- CuPt-type AlInP2(11-20) surface, 8.0 Å film: r²SCAN+D3(BJ) ionization energy 5.79 eV
- purple plague (AuAl2) [Fm-3m], (111) surface, 10.4 Å film: DFT-PBEsol density of states within about 0.2 eV of the Fermi level 0.524 states/eV per atom
- triclinic S5Se3Sn4 [#1], substitutional Sb on the Se site (Sb_Se) (site 1 of 3), 1 in 6: PBE+D3 (remark: doubtful) net spin moment of the cell 0.222 μB, largest spin moment on one atom 0.090 μB
- monoclinic NbSi6W2 [#12]: PET-OMAD-S (machine-learned potential) formation energy -0.48 eV per atom
- hexagonal B2Ir3Th [#191], substitutional Ru on the Ir site (Ru_Ir), 1 in 18: DFT-PBEsol density of states within about 0.4 eV of the Fermi level 0.403 states/eV per atom
- LaCuOS [P-6m2], (11-20) surface, 6.0 Å film: PET-MAD-S 1.6 (machine-learned potential) surface energy 0.45 J/m²
- rhombohedral GeSi(10-10) surface [#166], 3.4 Å film, hydrogen-capped: DFT-PBEsol surface energy relative to the bulk and H2 molecules 0.333 J/m²
- SnSiO4 [C2221], (110) surface, 15.4 Å film: DFT-HSE06 calculated band gap 4.41 eV
- α-silver gallate(11-20) surface, 4.5 Å film: DFT (LDA) (remark: doubtful: it includes the strain energy of another functional's geometry) surface energy 1.33 J/m²
- orthorhombic MoReS4 [#51], 2D form, 1 layer: PBE+D3(BJ) cleavage energy 0.58 J/m²
- orthorhombic Mo4NbTa2 [#42]: SevenNet-l3i5 (machine-learned potential) formation energy -0.10 eV per atom
- monoclinic In2SSe [#8], 2D form, 2 layers: vdW-DF-cx calculated smallest direct gap 1.266 eV
- tetragonal I5Pb2Rb [#140]: HSE06@PBE calculated widest gap near the Fermi level 2.664 eV, calculated gap between filled and empty levels 2.664 eV
- rock-salt InN [Fm-3m], neutral N vacancy, 32-atom cell: PBEsol+D3(BJ) density of states within about 0.4 eV of the Fermi level 0.086 states/eV per atom
- FeB-type TiSi [Pnma], (010) surface, 7.2 Å film: DFT (LDA) work function 3.95 eV
- orthorhombic lithium magnesium nitride(001) surface, 12.5 Å film: HSE06@PBE calculated smallest direct gap 1.542 eV; vs measured: bulk LiMgN (alloy, Fm-3m): band gap = 3.3 eV
- quartz (silicon(IV) oxide) [#154]: rigid-ion Morse (force field) volume 12.7 Å³ per atom; vs measured: volume = 12.58 Å³/atom (diffraction)
- hexagonal AgNi(11-20) surface [#187], 9.6 Å film: revPBE density of states within about 0.2 eV of the Fermi level 1.155 states/eV per atom, spin polarisation near the Fermi level -63.00 %, largest spin moment on one atom 0.519 μB
- tetragonal NbSe8Ta(110) surface [#89], 8.3 Å film: DFT-PBEsol calculated band gap 0.00 eV
- aluminium, (10-10) thin film, about 7 Å thick: RPBE density of states within about 0.2 eV of the Fermi level 0.445 states/eV per atom
- monoclinic Cu2In2S3Se [#5], substitutional Hg on the In site (Hg_In), 12.5% Hg: DFT-r2SCAN calculated widest gap near the Fermi level 0.306 eV, calculated gap between filled and empty levels 0.000 eV; vs measured: CuInSe0.5S1.5 (alloy, I-42d): band gap = 1.33 eV (film, 295 K, optical transmission)
- BaCd2Sb2 [P-3m1], (11-20) surface, 7.3 Å film: DFT-PBE surface energy 0.40 J/m²
- Ag2InSn [P4/mmm], neutral Sn vacancy, 32-atom cell: DFT-PBEsol mean outward shift of the defect site's first shell of neighbours -0.118 Å, largest shift of a host atom 0.303 Å
- rhombohedral Ga2LaO6Y [#155]: SevenNet-l3i5 (machine-learned potential) formation energy -2.64 eV per atom